DFT results

With GGA-PBEsol, we obtain for CeO (Fm-3m) (remark: doubtful) an electronic DOS in a window of about ±0.2 eV centered on the Fermi energy of 1.254 states/eV per atom.
With mBJ, we obtain for GaAlPBi (Pmm2) a calculated minimum direct band gap of 0.209 eV.
With GGA-PBEsol, we obtain for Ta2MoVC4 (R-3m) (+0.5% biaxial strain in the (0001) plane) an ε_⊥ (normal to the (0001) plane) of -0.373 %.
Calculations on NiCrTe2 (P-3m1) with AM05 yield an electronic DOS in a window of about ±0.2 eV centered on the Fermi energy of 0.665 states/eV per atom, a mean carrier speed at the Fermi energy of 3.876 10⁵ m/s, a spin polarization around the Fermi energy of 34.91 % and a largest single-site spin moment (m_max) of 2.738 μ_B.
With GGA-PBEsol, we obtain for rutile NbO2 (remark: doubtful: it includes the strain energy of another functional's geometry) a ΔH_f of -2.61 eV/atom. Measurements on it find a formation enthalpy of -797 kJ/mol, or -2.75 eV/atom (rutile type).
With GGA-PBE, we obtain for Al2CuPd (P-3m1) a frequency of the lowest Γ-point optical mode (negative values denote imaginary frequencies) of 133.3 cm⁻¹.
Calculations on Pb3Si3C4Ge2 (P3m1) (on the lattice of Sn3Si3C4Ge2) with rev-vdW-DF2 yield an electronic DOS in a window of about ±0.4 eV centered on the Fermi energy of 0.186 states/eV per atom.
Calculations on GeHf5N8 (I-4) (-2% biaxial strain in the (001) plane) with GGA-PBE yield an a of 7.340 Å, a c lattice constant of 7.715 Å, a mass density of 8.606 g/cc, a mean nearest-neighbour distance of 1.984 Å, a shortest center-to-vertex distance in the N coordination polyhedron of 1.907 Å and a distance from nitrogen to the furthest atom in its first coordination sphere of 2.089 Å.
With mBJ, we obtain for h-BN (P63/mmc) (at 1.5 GPa) a CBM effective mass of 0.65 m₀.
Calculations on ordered Ga0.5Al0.5N (P3m1) ((11-20) biaxial strain, ε = -1.5%) with HSE06@PBE yield a calculated minimum direct band gap of 4.124 eV.
With PET-MAD-S 1.6 (machine-learned potential), we obtain for NaIF2 (R-3m) a V/N of 24.9 Å³/atom.
Calculations on Rb4HgP2 (R-3m) with rev-vdW-DF2 yield a CBM effective mass of 0.26 m₀.
With GGA-PBEsol, we obtain for AlPtRhFe (Pmmm) an a of 3.384 Å, a unit-cell parameter b of 3.995 Å, a c lattice constant of 3.996 Å, a mass density of 11.71 g/cc and a mean nearest-neighbour distance of 2.618 Å.
With PBE+D3(BJ), we obtain for trigonal Se (P3221) (at 1.5 GPa) a V/N of 23.2 Å³/atom. Experiment gives Se (P3121) at ambient pressure a volume of 27.26 Å³/atom (diffraction).
Calculations on zinc-blende AlP ((001) biaxial strain, ε = -1.6%) with GFN1-xTB (tight binding) (remark: without LO-TO splitting) yield a highest optical phonon frequency at Γ of 380 cm⁻¹. Measurements on unstrained AlP (zincblende, F-43m) find a zone-centre TO phonon of 440 cm⁻¹.
Calculations on Ga5In2P7 (R3m) (uniaxially strained by +3% along [1-100]) with r²SCAN yield a calculated minimum direct band gap of 1.107 eV.
With LDA, we obtain for Ga2Al2P3As (Amm2) (-1.2% uniaxial strain along [010]) a calculated E_g of 1.22 eV.
Calculations on VCl2I2 (Cmmm) (on the lattice of TaCl2I2) with rev-vdW-DF2 yield a magnetic moment of 0.20 Bohr magnetons per atom.
Calculations on GaIn2N3 (P3m1) with LDA yield a V/N of 13.9 Å³/atom.
Calculations on MoTiN (I-4m2) ((001) biaxial strain, ε = +1.6%) with LDA yield an electronic DOS in a window of about ±0.2 eV centered on the Fermi energy of 0.576 states/eV per atom.
With HSE06, we obtain for a free-standing 2D crystal of FeBr2 (remark: doubtful: the run may have ended in a false, metastable or unconverged electronic or spin state) a largest single-site spin moment (m_max) of 3.642 μ_B.
With PET-MAD-S 1.6 (machine-learned potential), we obtain for HfC (P63/mmc) (started as NiAs type) a K_0 of 197 GPa. Experimentally, HfC (Fm-3m) has a bulk modulus of 241 GPa (298 K).
With MACE-MPA-0 (machine-learned potential), we obtain for B2 RuSc (uniaxially strained by -1.2% along [001]) a strain energy E_s of 1.693 meV per atom and a uniaxial tensile stress (negative in compression) of -2.726 GPa.
Calculations on In2GaAlO6 (R3) with GGA-PBEsol yield a shear modulus (VRH average) of 82.68 GPa, an E_Hill of 217.3 GPa, a C11 of 339.9 GPa, a C12 of 167.5 GPa and a C13 of 121.1 GPa.